monoclinic NaSb(PO4)2 (space group C2/m, no. 12) by DFT-r2SCAN -> net spin moment 0.00 μ_B/atom
orthorhombic KGa2RuO6 (space group Cmcm, no. 63) by r2SCAN+rVV10 -> atomic volume 14.4 Å^3/atom
brownmillerite Sr2In2O5 by DFT-r2SCAN -> modulus of elasticity in shear 46 GPa, Young's modulus (Y) 121 GPa
LiAgSe (space group F-43m) by DFT-r2SCAN -> formation energy -0.76 eV per atom
orthorhombic Na4CuAgSb2 (space group Pmma, no. 51) by r2SCAN+rVV10 -> calculated energy band gap 0.73 eV
orthorhombic YPd2Si (space group Pnma, no. 62), (101) facet by DFT-r2SCAN -> electron work function 3.08 eV
TmAu3 (space group I4/mmm) by DFT-r2SCAN -> D_calc 16.43 g cm⁻³, signed distance to the hull of all other phases (positive above) 48 meV/atom, density of states at the Fermi level 0.38 per eV per atom
orthorhombic Li2Pt3Cu2 (space group Ibam, no. 72) by DFT-r2SCAN -> D_calc 12.33 g cm⁻³, signed distance to the hull of all other phases (positive above) 175 meV/atom, cohesive energy (E_coh) 4.27 eV per atom, density of states at the Fermi level 0.45 per eV per atom
hexagonal boron phosphide (BP) (space group P6_3mc, no. 186), start: r²SCAN by GW (G0W0 from r2SCAN) -> calculated energy band gap 2.22 eV [experimental value: BP (F-43m): band gap 2.1 eV (indirect)]
orthorhombic CaLu2O4 (space group Pnma, no. 62) by DFT-r2SCAN -> calculated energy band gap 4.04 eV
tetragonal Ni8Al2P (space group I4/mmm, no. 139) by DFT-r2SCAN -> bulk modulus 204 GPa
trigonal La4Be61Si6 (space group P321, no. 150) by DFT-r2SCAN -> net spin moment 0.00 μ_B/atom
orthorhombic LiSrAs (space group Pnma, no. 62) by r2SCANh -> calculated energy band gap 1.94 eV
monoclinic LaCoGa (space group C2/m, no. 12) by DFT-r2SCAN -> D_calc 7.41 g cm⁻³, signed distance to the hull of all other phases (positive above) 57 meV/atom, cohesive energy (E_coh) 4.24 eV per atom
orthorhombic Ni2RuRe3O12 (space group Cmmm, no. 65) by DFT-r2SCAN -> bulk modulus 208 GPa
trigonal ScZr2CN2 (space group P-3m1, no. 164) by DFT-r2SCAN -> bulk modulus 235 GPa
monoclinic ordered NiGe0.875Si0.125 (space group Pm, no. 6) by DFT-r2SCAN -> D_calc 7.96 g cm⁻³, signed distance to the hull of all other phases (positive above) 11 meV/atom, cohesive energy (E_coh) 4.60 eV per atom, density of states at the Fermi level 0.27 per eV per atom
monoclinic Mo6NiZn3N2 (space group P2_1, no. 4) by DFT-r2SCAN -> atomic volume 12.7 Å^3/atom
orthorhombic Sc3SbO7 (space group C222_1, no. 20) by DFT-HSE06 -> calculated energy band gap 5.22 eV
hexagonal Cu2TiO3 (space group P6_3/mmc, no. 194) by DFT-HSE06 -> atomic volume 25.8 Å^3/atom
monoclinic lithium stannate (Li2SnO3) (space group C2/m, no. 12), v(O)^× by DFT-r2SCAN -> vacancy-induced Δμ_tot 0.00 μB
trigonal Ta2MoO6 (space group P-31m, no. 162) by r2SCAN+U+rVV10 -> modulus of elasticity in shear 94 GPa, Young's modulus (Y) 243 GPa
monoclinic Cu3Hg2Be2Ga3Te10 (space group C2, no. 5) by DFT-HSE06 -> calculated energy band gap 1.35 eV
monoclinic GdBi3O6 (space group C2/c, no. 15) by DFT-r2SCAN -> ⟨γ⟩_Wulff 0.30 J/m², relative area of the most exposed facet family in the Wulff construction 65 %, flatness of the equilibrium crystal habit 1.04, elongation of the equilibrium morphology 2.87, Wulff shape sphericity Ψ 0.79, energy of formation of a 5 nm nanocrystal -1.842 eV per atom
Cu3Ir3S8 (space group R-3m) by DFT-r2SCAN -> atomic volume 17.0 Å^3/atom
trigonal LiScTe2 (space group P-3m1, no. 164), H(i) by DFT-r2SCAN -> single-atom hydrogen binding energy in the host -1.64 eV, relaxation volume Ω_rel of an interstitial hydrogen atom -3.8 Å^3, change in total magnetic moment of the cell on adding one H atom 0.00 μB
Y2Cu2O2(OH)SeS (space group R-3m) by r2SCAN+D4 -> net spin moment 0.00 μ_B/atom
triclinic NbSbO5 (space group P-1, no. 2) by G0W0 with spin-orbit coupling -> calculated energy band gap 4.48 eV
GaO (space group Pbca) by DFT-HSE06 -> calculated energy band gap 3.11 eV
cubic Sc3GaAs4 (space group P-43m, no. 215) by G0W0 from r2SCAN (with r2SCAN's spin-orbit coupling added) -> calculated G0W0+SOC direct band gap 1.72 eV, calculated energy difference between the lowest direct and fundamental quasiparticle gaps (G₀W₀ including spin–orbit coupling) 0.14 eV
orthorhombic Mg2PdO4 (space group Imma, no. 74) by DFT-r2SCAN -> modulus of elasticity in shear 64 GPa, Young's modulus (Y) 168 GPa
Sr2IrO4 (space group I41/acd) by DFT-r2SCAN -> bulk modulus 142 GPa [experimental value: bulk modulus 162 GPa (20 K, synchrotron powder XRD in a diamond anvil cell with helium)]